crystal, space group, system, expt., functional, workfunction [eV]
Bi4Rh7S4 (110), "C2/m, No. 12", terminated by 2 Rh over Rh, -, r²SCAN, 4.5
Au4HfY (001), "P4/mmm, No. 123", terminated by a half-occupied layer of Au over Y, -, r²SCAN, 4.2
HoPdIn, P-62m, "(10-10) surface, ending in In over Pd", -, r²SCAN, 4.2
MnSi2 (101), "P4/mmm, No. 123", terminated by Si over Mn, -, r²SCAN, 4.3
Au2Ba8PtRh (001), "P2/m, No. 10", terminated by a half-occupied layer of Au over 2 Ba, -, r²SCAN, 2.9
C2Cr6N (10-10), "P-31m, No. 162", terminated by a half-occupied layer of Cr2N over Cr2C, -, r²SCAN, 3.8
Hf3N4Sc (100), "Pm-3m, No. 221", terminated by Hf2N2 over ScHfN2, -, r²SCAN, 2.0
Ga2OTi6 (110), "Fm-3m, No. 225", terminated by 2 Ti over Ti2Ga2O, -, r²SCAN, 3.5
C15 Al2U (100), -, terminated by a half-occupied layer of Al over U, -, r²SCAN, 3.6
Ba4LaO5, I4, "(101) surface, ending in half a plane of O over Ba, O, Ba and O", -, r²SCAN, 2.2
Fe2Ni (010), "Cmcm, No. 63", terminated by FeNi over 2 Fe, -, r²SCAN, 4.6
GdNiGe3, Cmmm, "(001) surface, ending in NiGe2 over GdGe", -, r²SCAN, 5.0
As4Cl2Cu4La5O4 (001), "I4/mmm, No. 139", terminated by Cl over La, -, r²SCAN, 5.0
UCr2Al20, Fd-3m, "(100) surface, ending in 4 Al over Al", -, r²SCAN, 4.4
Se8SrZr4 (10-11), "R-3m, No. 166", terminated by 2 Se over SrZr2, -, r²SCAN+rVV10, 4.3
TiW5 (001), "Cmmm, No. 65", terminated by TiW2 over 3 W, -, r²SCAN, 4.7
Ce3S4, I-43d, "(110) surface, ending in Ce over S", -, r²SCAN, 2.5
PdSe6Ta2 (40-1), "C2/m, No. 12", "terminated by Se over Se, Ta, Se and Pd", -, r²SCAN+rVV10, 5.4
CaIn4Rh (101), "Pmma, No. 51", terminated by a half-occupied layer of In over Ca, -, r²SCAN, 3.9
FeTa4W3 (011), "Pmmm, No. 47", terminated by TaFe over TaW, -, r²SCAN, 4.0
Hf4N5Sc (0001), "R-3m, No. 166", terminated by Sc over N, -, r²SCAN, 4.3
Ca4Ga3Pd (001), "Pmm2, No. 25", terminated by Ca over Pd, -, r²SCAN, 2.5
Ni3In, Pm-3m, "(100) surface, ending in 2 Ni over NiIn", -, r²SCAN, 4.7
AlCa2Pd3 (10-11), "R-3m, No. 166", terminated by a half-occupied layer of Pd over Ca, -, r²SCAN, 2.8
Ca8Sb5Te, I-4, "(101) surface, ending in Ca over Sb and 2 Ca", -, r²SCAN+rVV10, 3.4
HgSnSe, P3m1, "(0001) surface, ending in Se over Sn", -, r²SCAN+rVV10, 5.4
Al8Au5La2Si2 (170), "Cmmm, No. 65", terminated by AlSi over Al, -, r²SCAN, 4.1
UB12, Fm-3m, "(100) surface, ending in UB4 over 4 B", UB12 (Fm-3m): work function 2.89 eV (extrapolated to 0 K from linear high-temperature dependence), r²SCAN, 3.8
N2SbU2 (101), "I4/mmm, No. 139", terminated by a half-occupied layer of Sb over N, -, r²SCAN, 4.3
A15 SiV3 (111), -, terminated by a half-occupied layer of V over Si, "SiV3 (A15 (beta-tungsten structure), Pm-3n): work function 4.4 eV ((001) face, previous measurement quoted)", r²SCAN, 4.0
Ge2Ta (0001), "P6_222, No. 180", terminated by Ge2Ta over Ge2Ta, -, r²SCAN, 4.4
PrRe4Si2 (110), "Cmmm, No. 65", terminated by a half-occupied layer of Pr over Re, -, r²SCAN, 3.8